Calculated properties

vdW-DF-cx predicts that ilmenite-type NbLiO$_{3}$ (uniaxial ε_[1$\bar{1}$00] = +2.25%, ε$_{⊥}$ = 0) (remark: doubtful) has an electron effective mass of 2.24 m₀.

evGW@r²SCAN predicts that AgRb$_{5}$O$_{2}$S [P4/mmm] has a calculated E$_{gap}$ of 3.53 eV.

DFT-PBEsol gives NiY$_{2}$Ge$_{3}$ [P6/mmm] (biaxial ε$_{∥}$ = -3%, (11$\bar{2}$0) plane) a cell volume per atom of 18.3 Å³ per atom.

SCAN0 gives NaLiBeGeSe4 [I-4] (+1% uniaxial strain along [001]) a calculated E$_{gap}$ of 3.96 eV.

DFT (r2SCAN) gives Cd$_{5}$Mg$_{2}$Te$_{7}$ [R3m] (biaxial ε$_{∥}$ = +2.25%, (0001) plane) an electron effective mass of 0.11 m₀.

PBEsol+DMFT gives Al$_{2}$Ir$_{2}$Fe$_{2}$MnTi [Fmm2] a calculated E$_{gap}$ of 0.00 eV.

SCAN gives Ti$_{2}$LaBaO$_{6}$ [P4/mmm] (pressure: 10 GPa) an electronic density of states near the Fermi level (within about 0.2 eV) of 0.254 states/eV per atom.

DSH predicts that NbAlBa$_{2}$O$_{6}$ [Fm$\bar{3}$m] has a calculated min. direct gap of 5.587 eV.

DFT-PBEsol predicts that Ti4CrN4 [I4/m] has an electronic density of states near the Fermi level (within about 0.2 eV) of 0.339 states/eV per atom, a spin polarization around the Fermi energy of -20.24 %, a Voigt–Reuss–Hill shear modulus of 174.1 GPa, a Hill-averaged Young's modulus of 424.7 GPa, a C$_{11}$ of 496.1 GPa and a C$_{12}$ of 157.8 GPa.

DFT-PBEsol predicts that Li$_{2}$Co$_{5}$Fe [I4/mmm] (uniaxial ε_[100] = -2.4%, ε$_{⊥}$ = 0) (remark: doubtful) has a strain energy E$_{s}$ of 5.417 meV per atom.

MACE-MPA-0 (machine-learned potential) predicts that Ag6SbPTe6 [R3m] has a formation energy of -0.03 eV atom⁻¹.

DD-r²SCANH predicts that Mo$_{4}$Te$_{5}$S$_{3}$ [Cm] (+4.5% shear, axes [001] and [010]) has a calculated min. direct gap of 1.317 eV.

HSE06+D3 predicts that SiCl$_{3}$ [R$\bar{3}$] has a calculated min. direct gap of 6.577 eV and a direction-averaged hole mass m$_{h}$ (harmonic mean) of 2.419 m₀.

DFT-PBEsol predicts that Al$_{5}$Ni$_{4}$Co [P3m1] (pressure: 8 GPa) has a lattice parameter a of 2.659 Å, a c-axis length of 19.38 Å, a theoretical density of 5.999 g/cc, an average nearest-neighbor distance of 2.389 Å, a shortest bond length from Ni to its first coordination sphere of 2.372 Å and a longest Ni–neighbour distance in the first coordination sphere of 2.659 Å.

GFN1-xTB (tight binding) gives TaW$_{3}$S$_{8}$ [P$\bar{6}$m2] an electronic density of states near the Fermi level (within about 0.4 eV) of 0.270 states/eV per atom, a Voigt–Reuss–Hill shear modulus of 30.34 GPa, a Hill-averaged Young's modulus of 78.25 GPa, a C$_{11}$ of 189.9 GPa, a C$_{12}$ of 42.59 GPa and a C$_{13}$ of 14.50 GPa.

Measurements on MoP2 (orthorhombic Cmc21) at ambient pressure find a band gap of 0 eV (metallic, no gap). hybrid DFT (HSE06) gives MoP$_{2}$ [Cmc2$_{1}$] (pressure: 3 GPa) a calculated E$_{gap}$ of 0.00 eV.